DFT results

At the r²SCAN level, a (110) slab of strontium platinum germanide Sr3Pt4Ge2 (space group C2/m) (7.9 Å thick film) shows a work function of 3.2 eV.
According to r²SCAN+D3(BJ), a freestanding sheet of copper aluminum telluride (space group Pm) (2L) has a cleavage energy Ecl of 0.3 J/m².
According to PBEsol, PtAuGa2 intermetallic (space group Pmc21) has a Debye temperature derived from elastic moduli of 230.7 K.
According to r²SCAN, the sodium lithium zirconium oxide Na2Li2ZrO4 (space group C2/m) has an effective mass of electrons of 0.66 m₀.
At the PET-OMat-S (machine-learned potential) level, V_Pd^{0} (site 1 of 4) in Pd9Al2Bi intermetallic (space group P4/mmm) (relative to the pure elements, supercell of 48 atoms) shows an E_f of 0.7 eV.
At the LDA level, V_S^{0} (site 3 of 5) in Cd6HgS5Se2 (space group R3m) (42 atoms/cell) shows a calculated highest occupied to lowest unoccupied eigenvalue gap of 0.130 eV.
At the HSE06 level, Zn_Al (site 1 of 5) in In2Al5As6Sb (space group Cm) (1/10 substitution) shows a ΔE_sub of 1.4 eV.
At the PBEsol level, Cd_i^{0} in ordered Mg0.25Cd0.5Zn0.25Se (space group P-42m) (relative to the pure elements, supercell of 32 atoms) shows an E_f of 2.2 eV.
At the r²SCAN level, Hf3C2Si (space group P63/mmc) shows a cell parameter a of 3.293 Å and a c of 18.54 Å.
According to r²SCAN, V_Rh^{0} in RhAuCu4 intermetallic (space group F-43m) (24 atoms/cell) has a mean outward NN displacement Δr around the defect of -0.008 Å and a maximum host-atom displacement of 0.105 Å.
According to SevenNet-l3i5 (machine-learned potential), the yttrium indium iridium oxide YInIr2O7 (space group Imma) has an atomic volume of 12 Å³/atom.
According to r²SCAN, SrAu2AgAl2 intermetallic (space group P-3m1) has a cell parameter a of 4.417 Å, a c of 7.525 Å, a calculated density of 8.403 g cm⁻³, a mean nearest-neighbour distance of 2.748 Å and a shortest interatomic distance of 2.570 Å.
According to r²SCAN, a (100) slab of francium lithium magnesium telluride FrLiMgTe2 (space group I-4m2) (13.9 Å thick film) has an electron affinity χ of 2.5 eV.
According to LDA, a (100) slab of calcium rhodium germanide CaRh2Ge2 (space group I4/mmm) (6.2 Å thick film) has a density of states N(E) averaged over approximately EF ± 0.2 eV of 0.613 states/eV per atom.
At the HSE12s level, the VGe2O6(001) surface (space group C2/c) (5.2 Å thick film) (remark: doubtful: this k-mesh is coarse for a metal) shows an ionization potential of 6.2 eV.
According to HSE06, the titanium tantalum aluminum carbide TiTa5Al2C4 (space group P3m1) has a density of states N(E) averaged over approximately EF ± 0.4 eV of 0.213 states/eV per atom.
According to PET-OMat-S (machine-learned potential), CaZnSn intermetallic (space group Cmcm) has an atomic volume of 25 Å³/atom. Experiment gives CaZnSn (P63mc) a volume of 23.86 Å³/atom (diffraction).
At the PET-OMat-S (machine-learned potential) level, Sr3Au2Al7 intermetallic (space group R-3m) (remark: without LO-TO splitting) shows a highest Γ-point phonon frequency of 291 cm^-1.
At the PBEsol level, V_C^{0} in hafnium zirconium carbide HfZr4C4 (space group I4/m) (relative to the pure elements, supercell of 36 atoms) shows an E_f of 1.9 eV.
At the HSE06 level, a (110) slab of TiAu2Al intermetallic (space group Fm-3m) (4.5 Å thick film) (remark: doubtful: it includes the strain energy of another functional's geometry) shows a γ_surf of 1.3 J/m².
At the PBEsol level, a (100) slab of MgPdAu6 intermetallic (space group I4/mmm) (8.0 Å thick film) shows a density of states N(E) averaged over approximately EF ± 0.2 eV of 0.325 states/eV per atom.
According to WC, Se_Ge^{0} in Cs2GeSe4 (space group P-1) (relative to the pure elements, supercell of 28 atoms) (remark: doubtful: it includes the strain energy of another functional's geometry) has an E_f of 1.9 eV.
At the PBEsol level, the (110) surface of Cs5AuBr4 (space group I4/mmm) (14.4 Å film) shows a calculated VBM–CBM gap of 3.0 eV.
At the r²SCAN level, the (001) surface of EuMoO4 (space group I41/a) (11.5 Å film) shows a net magnetization of 1.2 μB per atom.